Calculated properties

- hexagonal NbN (niobium nitride) (P6₃mc): DFT (PBEsol) (remark: doubtful: it includes the strain energy of another functional's geometry) energy relative to the rocksalt structure 283.5 meV/atom
- trigonal Rh-Co-Al compound Rh₄CoAl₃ (P3m1): DFT (PBEsol) formation energy -0.5 eV/atom
- rhombohedral In₂Ga₃P₅ (indium gallium phosphide) (R3m), (0001) biaxial strain, ε∥ = -2.25%, ε⊥ = 0: DFT (PBEsol) mean distance to the nearest neighbour 2.361 Å, shortest distance from In to its first shell of neighbours 2.455 Å, longest distance from In to its first shell of neighbours 2.514 Å
- Cr3S4-type Fe₃Se₄, NM calculation: DFT (r2SCAN) calculated band gap 0.0 eV; vs measured: Fe3Se4 (C2/m): band gap = 0 eV (metallic, no gap)
- orthorhombic Nb-Co-Cu compound NbCoCu (Imma), under uniaxial strain of -1.2% in the [001] direction: SevenNet-0 (machine-learned potential) volume 13 Å³/atom
- monoclinic Ge₄S₂SeTe (Pm): r2SCAN+rVV10 volume 24 Å³/atom
- monoclinic In₂GaYN₄ (indium gallium yttrium nitride) (Pm), under uniaxial strain of -2% in the [001] direction: HSE06@PBE calculated band gap 1.7 eV
- hexagonal MgS (magnesium sulfide) (P6₃mc): hybrid DFT (HSE06) calculated smallest direct gap 4.450 eV
- rhombohedral MgSn₇O₈ (magnesium tin oxide) (R3m): SevenNet-l3i5+D3(BJ) (machine-learned potential) (remark: without LO-TO splitting) highest zone-center phonon frequency 566 cm-1
- orthorhombic TiHf₂TaSi₄ (titanium hafnium tantalum silicide) (Pmmm): MACE-MPA-0 (machine-learned potential) formation energy -0.4 eV/atom
- tetragonal LaLuAl₂O₆ (lanthanum lutetium aluminum oxide) (I4̄2m): DFT (PBE) calculated band gap 3.8 eV
- hexagonal Ta₂Nb₃N₅ (tantalum niobium nitride) (P6̄m2), (0001) biaxial strain, ε∥ = -2.25%, ε⊥ = 0: DFT (r2SCAN) (remark: without LO-TO splitting) highest zone-center phonon frequency 673 cm-1
- CuAu-I AlInAs₂, biaxially strained by +2.4% in the (001) plane: DFT (PBE) hole mass (harmonic mean over directions) 0.112 m_e, energy relative to the unstrained cell 8.066 meV/atom, mean in-plane stress, positive in tension 1.956 GPa
- orthorhombic AlB₃As₄ (Pmm2): rev-vdW-DF2 hole mass (harmonic mean over directions) 0.469 m_e
- HfZrSiGeO8 (I-4m2): DFT (PBE) hole mass (harmonic mean over directions) 2.817 m_e
- trigonal Ru-Ir-Co compound Ru₂Ir₅Co₅ (P3m1), biaxially strained by +1% in the (101̄0) plane: DFT (PBEsol) lattice constant c 24.96 Å, density 15.80 g/cm³, mean distance to the nearest neighbour 2.540 Å, shortest distance from Co to its first shell of neighbours 2.448 Å, longest distance from Co to its first shell of neighbours 2.684 Å, strain normal to the (10-10) plane -0.637 %
- GeSi5N8 (Pm), -1.5% biaxial strain in the (001) plane: HSE06@PBE calculated band gap 5.6 eV
- SnSi2 (P6/mmm): MS2 (remark: doubtful: it includes the strain energy of another functional's geometry) energy relative to the P3m1 structure 361.3 meV/atom
- trigonal Mg₂V₃O₈ (magnesium vanadium oxide) (P31c): PBE+U net magnetic moment 0.2 μB/atom
- GeSnSe₄, sheet, under an in-plane biaxial strain of +1.6%: DFT (PBE) mean distance to the nearest neighbour 2.645 Å, height between the outermost atoms 3.103 Å, shortest distance from Sn to its first shell of neighbours 2.738 Å, longest distance from Sn to its first shell of neighbours 2.748 Å
- tetragonal Ba₂BiNbO₆ (barium bismuth niobium oxide) (P4/mmm): DFT (PBE) volume 16 Å³/atom
- hexagonal LuAlO₃ (lutetium aluminum oxide) (P6₃/mmc), (101̄0) biaxial strain, ε∥ = -1.5%, ε⊥ = 0: PET-OMAD-S (machine-learned potential) energy relative to the unstrained cell 6.846 meV/atom, mean in-plane stress, positive in tension -6.274 GPa
- Ge₂PtS₃Se₃, sheet: HSE06@PBE (remark: doubtful) ionization energy 6.0 eV
- rhombohedral HfZrN₂ (hafnium zirconium nitride) (R3̄m): DFT (r2SCAN) density of states within about 0.2 eV of the Fermi level 0.300 states/eV per atom, mean Fermi velocity 8.806 10⁵ m/s